Computed values

PBE+D3(BJ) gives a freestanding sheet of manganese bismuth telluride MnBi2Te4 [R-3m] (thickness of 2 layers) an IP of 4.56 eV. DFT-LDA gives a (1 0 0)-oriented surface of calcium iron phosphide CaFe2P2 [I4/mmm] (3.8 Å thick film) (remark: doubtful: it includes the strain energy of another functional's geometry) a surface energy of 2.32 J m-2. LAK predicts that MgCdAl2In2S8 [Imm2] (remark: doubtful: it includes the strain energy of another functional's geometry) has an E_mix (ref. MgCdIn4S8 and MgCdAl4S8, both F-43m) of 21.99 meV atom⁻¹. HSE06@PBE gives a sheet of BN a calculated VBM–CBM gap of 5.64 eV. PBE0@PBE predicts that a (1 1 0)-oriented surface of chalcopyrite ZnGeP2 (3.8 Å thick film) has an IP of 6.52 eV. DFT (PBE) predicts that a (11-20)-oriented surface of SrMgSeTe [R3m] (6.5 Å thick film) has an electron affinity χ of 2.51 eV. DFT (PBE) predicts that a (11-20)-oriented surface of TaSiC2 [R3m] (4.8 Å thick film) has a density of states within about 0.2 eV of the Fermi energy of 0.276 states/eV per atom. hybrid DFT (HSE06) gives a (0 0 1)-oriented surface of lutetium gallium oxide LuGaO3 [C2/m] (6.0 Å thick film) an IP of 7.37 eV. DFT (PBE) gives Mn_{Li} in rhombohedral LiNbO3 [R3c] (25% Mn-doped) (remark: doubtful: the moment doesn't fit the electron count, so bands are partly filled on this k-mesh) a net magnetic moment of the simulation cell (spin only) of 4.214 μB and a maximum spin magnetic moment on a single atom of 3.935 μB. WC gives a (11-20)-oriented surface of Si2CGe [P3m1] (3.4 Å thick film) a surface energy of 0.58 J m-2. DFT (PBE) predicts that a (1 1 0)-oriented surface of cubic SnTe (13.6 Å thick film) has an IP of 4.48 eV. DFT-LDA gives a (0 1 0)-oriented surface of Ti2Ni2GeSi [P21/m] (3.7 Å thick film) a WF of 4.57 eV. PET-OMat-S+D3(BJ) (machine-learned potential) gives Al_{Mo} in WMoS2Te2 [P-6m2] (on 1 of 4 sublattice sites) a substitution energy of 1.56 eV. PET-OMat-S (machine-learned potential) predicts that the (001) surface of CrB-type CaSi [Cmcm] (7.7 Å film) has a surface energy of 0.84 J m-2. DFT (r2SCAN) predicts that a neutral Y vacancy in NaYS2 [R-3m] (28-atom cell) has a mean radial shift ⟨Δr⟩ of the defect's first neighbours (negative if inward) of 0.058 Å and a displacement d_max of the most displaced host atom of 0.105 Å. DFT-LDA gives a (1 1 0)-oriented surface of beta-ZrSi [Cmcm] (10.5 Å thick film) a WF of 3.09 eV. DFT (r2SCAN) gives neutral v_{Ca} in cesium calcium chloride CsCaCl3 [Cmmm] (30-atom supercell, -1.5% in-plane biaxial strain, (110)-oriented in the ordered crystal's frame, pure-element reservoirs) (remark: doubtful: it includes the strain energy of another functional's geometry) a defect formation enthalpy ΔHf of 10.87 eV. DFT (PBEsol) predicts that a (1 0 0)-oriented surface of t-ZrO2 (3.6 Å thick film) (remark: doubtful: it includes the strain energy of another functional's geometry) has a surface energy of 0.93 J m-2. Measurements on ZrO2 (tetragonal, P42/nmc) find a mean surface energy of 0.9 J/m² (powder, nanostructure, surface enthalpy, nanocrystalline, area from XRD crystallite size, oxide melt solution calorimetry). mBJ predicts that KNaH2S2 [Pm] has an electron effective mass m* of 0.68 m_0. PW91 predicts that a (0 1 0)-oriented surface of nickel silicide NiSi [Pmmn] (8.2 Å thick film) has a calculated VBM–CBM gap of 0.00 eV. When bulk NiSi (Pnma) is measured, the band gap is 0 eV (a metal, no gap). LAK predicts that a (11-20)-oriented surface of ordered SnSe0.5Te0.5 [R-3m] (4.3 Å thick film) has an IP of 4.78 eV. PBE+D3(BJ) predicts that a freestanding sheet of SO6I2 [C2/c] (1-layer) has a calculated VBM–CBM gap of 2.13 eV. DFT (PBEsol) gives the (11-20) surface of Ba2HF3 [R3m] (4.4 Å film) an IP of 4.28 eV. DFT (PBE) gives neutral v_{In} in silver indium gallium sulfide Ag2InGaS4 [I-4] (32 atoms per supercell) a mean radial shift ⟨Δr⟩ of the defect's first neighbours (negative if inward) of -0.069 Å and a displacement d_max of the most displaced host atom of 0.227 Å.